Simulation summary

formula; symmetry; system; theory; remark; result; observed
scheelite-type barium molybdate; I41/a; -; HSE06 hybrid DFT; of the electrons alone, at long wavelengths; "refractive index 1.79; birefringence 0.00910"; -
Pb4V2O4(Se2O5)(SeO3)4; Fdd2; -; PBE+U; -; "lattice constant a 12.373 Å; lattice constant b 26.081 Å; lattice constant c 13.604 Å"; a = 12.215, b = 25.029 Å (single crystal, 296 K, single-crystal X-ray diffraction, on the paper's own axes)
cyclohexasulfur (sulfur); -; -; BEEF-vdW; -; "longitudinal speed of sound 2.28 km/s; transverse speed of sound 1.27 km/s; Debye temperature 133 K"; S (α, orthorhombic, Fddd): Debye temperature 527 K (298 K)
B2 YAu; -; -; DFT-LDA; -; volume 21.7 Å³/atom; volume 22.54 Å³/atom (diffraction)
hexagonal Sc5Pb3; P63/mcm; -; rVV10; -; formation energy -0.40 eV/atom; formation enthalpy -490.4 kJ/mol, or -0.6353 eV/atom (high-temperature direct synthesis calorimetry)
A-type cerium sesquioxide; -; -; MS2; -; volume 15.5 Å³/atom; Ce2O3 (P321): volume 15.80 Å³/atom (diffraction)
scheelite-type lead molybdate; -; based on the r2SCAN crystal structure; evGW0; -; calculated least direct gap 4.78 eV; -
rhombohedral NaInSe2; R-3m; -; PBE0; -; "lattice constant a 3.992 Å; lattice constant c 20.937 Å"; a = 3.972, c = 20.89 Å (powder, X-ray diffraction)
CrB-type niobium monoboride; -; -; rVV10; -; volume 11.6 Å³/atom; volume 11.39 Å³/atom (diffraction)
ThMn12-type titanium beryllide; -; -; B3LYP; -; bulk modulus 130 GPa; bulk modulus 136 GPa (ceramic, ultrasonic velocity)
chalcopyrite silver indium sulfide; I-42d; -; DFT (PBE); -; calculated least direct gap 0.34 eV; band gap 1.87 eV (chalcopyrite, 300 K)
titanium tin carbide MAX phase; -; -; PBE+D3; -; "elastic constant C33 285 GPa; elastic constant C44 110 GPa; elastic constant C66 99.2 GPa"; -
monoclinic dicopper tin trisulfide; Cc; -; DFT-LDA; -; volume 18.9 Å³/atom; volume 20.11 Å³/atom (diffraction)
K2Mn(SO4)2·2H2O; P-1; -; r2SCAN0; -; calculated band gap 7.17 eV; -
copper aluminate spinel; -; -; PBE0; -; calculated band gap 3.63 eV; -
MnP-type iridium monosilicide; Pnma; -; B3LYP; -; net magnetic moment 0.00 μB/atom; -
AlB2-type tantalum diboride; -; -; revPBE; -; formation energy -0.64 eV/atom; formation enthalpy -0.752 eV/atom (AlB2 type, 298 K)
RuSe2; Pa-3; -; DFT (PBE); -; volume 18.0 Å³/atom; volume 17.41 Å³/atom (diffraction)
orthorhombic gadolinium monosilicide; Pnma; -; vdW-DF2; -; "lattice constant a 8.230 Å; lattice constant b 3.944 Å; lattice constant c 5.885 Å"; a = 7.973, b = 3.858, c = 5.753 Å (diffraction, on the paper's own axes)
cubic potassium manganese fluoride; -; -; vdW-DF2; -; formation energy -2.90 eV/atom; -
orthorhombic calcium gallate; Pna21; -; r2SCAN+D4; -; calculated least direct gap 3.81 eV; -
orthorhombic osmium diboride; Pmmn; -; r2SCAN+D4; -; "lattice constant a 2.869 Å; lattice constant b 4.672 Å; lattice constant c 4.067 Å"; a = 4.686, b = 2.873, c = 4.078 Å (orthorhombic OsB2 type, 300 K, Pmmn setting, powder XRD, on the paper's own axes)
enargite-type copper thiophosphate; -; -; PBE0; -; volume 17.6 Å³/atom; volume 17.52 Å³/atom (diffraction)
monoclinic Tl2Hg3S4; C2/c; -; AM05; -; "lattice constant a 11.831 Å; lattice constant b 6.659 Å; lattice constant c 13.374 Å; cell angle β 112.59 degrees"; -